When tetragonal ordered FeNi$_{6}$Al$_{0.5}$Ga$_{0.5}$ [No. 139] is calculated with MACE-MPA-0 (machine-learned potential), the volume is 11.3 Å3/atom.
We ran WC on orthorhombic ordered Cs$_{2}$MgPbAs$_{0.5}$P$_{1.5}$ [No. 42] and found that its average DOS within approximately ±0.4 eV of the Fermi level is 0.214 states/eV per atom.
When Na replacing Sr in cubic SrYIr$_{4}$ [No. 216] (1 out of 4) is calculated with DFT (PBEsol), the substitution energy is 0.95 eV.
When a (100) slab of Sr$_{2}$IrO$_{3}$ (film thickness ~7 Å, plane indexed on the ordered lattice, Cu replacing the outermost Ir atoms) is calculated with DFT (PBEsol), the mean nearest-neighbor separation is 2.068 angstrom, the thickness excluding van der Waals radii is 5.482 angstrom and the minimum distance d$_{min}$ from a substitution site to any atom in the rest of the slab is 1.911 angstrom.
We ran r2SCAN meta-GGA on a (11$\bar{2}$0)-oriented rhombohedral CaPdAgZn surface [No. 160] (8.8 Å slab) and found that its theoretical band gap E$_{g}$ is 0.00 eV.
When Pd4Cu3In2 [C2/m] is calculated with MACE-MPA-0 (machine-learned potential), the softest optical mode frequency at q = 0 (negative if unstable) is 58.32 cm-1.
When N replacing Se (site 3 of 3) in a sheet of ordered InTe$_{0.25}$Se$_{0.375}$S$_{0.375}$ (1 out of 6) is calculated with r2SCAN+rVV10, the net spin magnetisation per cell is 1 μ_B and the highest spin moment of any atom is 0.619 μ_B.
When Mg2Ir2Si [C2/m] is calculated with r2SCAN+SOC, the average DOS within approximately ±0.4 eV of the Fermi level is 0.400 states/eV per atom.
We ran HSEsol on Zn substituting for In (12-fold site) in NiIn4 [R-3m] (1 in 28) and found that its average DOS within approximately ±0.4 eV of the Fermi level is 0.342 states/eV per atom.
We ran r2SCAN meta-GGA on tetragonal RuNiAl$_{2}$ [No. 123] and found that its cell length a is 4.073 angstrom, its unit cell dimension c is 3.013 angstrom, its density is 7.102 g/cm3, its mean nearest-neighbor separation is 2.533 angstrom and its mean nearest-neighbour (NN) distance of nickel for a coordination number of 8 is 2.533 angstrom.
When a neutral Pt vacancy in CaPtGa [P-6m2] (36-atom cell) is calculated with HSE06 hybrid DFT, the average DOS within approximately ±0.4 eV of the Fermi level is 0.466 states/eV per atom.
When the (10-10) surface of LaNi3Si2 [P63/mmc] (6.8 Å film) is calculated with DFT (PBEsol), the average DOS within approximately ±0.2 eV of the Fermi level is 0.616 states/eV per atom.
We ran DFT (PBEsol) on a (010)-oriented orthorhombic YGe$_{2}$NbO$_{6}$ surface [No. 38] (12.4 Å slab) and found that its conduction band minimum below the vacuum level is 3.36 eV.
We ran HSE06 hybrid DFT on Ru replacing Co (9-fold site) in tetragonal Co$_{5}$Sn$_{7}$ [No. 107] (1 out of 15) and found that its substitution energy is -0.73 eV.
We ran AM05 on Zr replacing Hf (3-fold site) in trigonal ordered Hf$_{2}$BiSb$_{0.5}$P$_{0.5}$ [No. 164] (25% Zr doping) and found that its average DOS within approximately ±0.4 eV of the Fermi level is 0.308 states/eV per atom.
When orthorhombic Co$_{2}$CuAgAl$_{4}$ [No. 21] is calculated with MACE-MPA-0 (machine-learned potential), the enthalpy of formation is -0.29 eV atom⁻¹.
When a neutral N interstitial in tetragonal Pd$_{9}$Au$_{2}$Zn [No. 123] (supercell size: 24 atoms) is calculated with OFR2 (remark: doubtful), the average DOS within approximately ±0.4 eV of the Fermi level is 0.868 states/eV per atom.
We ran HSE06 hybrid DFT on a neutral Ag vacancy (site 1 of 2) in triclinic SrAg$_{2}$SnS$_{3}$Se [No. 1] (supercell size: 32 atoms) and found that its theoretical largest gap near E$_{F}$ is 1.098 eV and its theoretical highest occupied to lowest unoccupied eigenvalue gap is 0.000 eV.
When Ni replacing Au in trigonal Sc$_{3}$PtAu$_{2}$In$_{3}$ [No. 157] (1 out of 6) is calculated with DFT (PBEsol), the substitution energy is 0.84 eV.
When Co replacing Rh (site 2 of 2) in orthorhombic NbRh [No. 51] (1 out of 12) is calculated with BEEF-vdW, the average DOS within approximately ±0.4 eV of the Fermi level is 0.938 states/eV per atom.
We ran DFT-LDA on a (001)-oriented monoclinic cesium tin trichloride surface (23.0 Å slab) and found that its theoretical band gap E$_{g}$ is 2.48 eV. In experiments on CsSnCl3 (P21/c), the optical gap is 3.33 eV (at room temperature, by UV-visible absorption spectroscopy, on a powder).
When a (10$\bar{1}$1)-oriented rhombohedral Zr$_{3}$O$_{2}$ surface [No. 167] (6.9 Å slab) is calculated with r2SCAN+D3(BJ), the E$_{surf}$ is 2.10 J/m².
When orthorhombic ordered Hf$_{0.5}$Ti$_{0.5}$TaSi [No. 42] is calculated with DFT (PBEsol), the average DOS within approximately ±0.4 eV of the Fermi level is 0.533 states/eV per atom and the mixing energy relative to TiTaSi and HfTaSi in the I4/mmm structure is 11.95 meV/atom.
When the (11-20) surface of SrAuAs [P-6m2] (6.6 Å film) is calculated with r2SCAN meta-GGA, the mean nearest-neighbor separation is 2.727 angstrom, the z$_{max}$ − z$_{min}$ of the slab's atomic positions is 4.790 angstrom and the minimum atomic pair distance r$_{min}$ is 2.506 angstrom.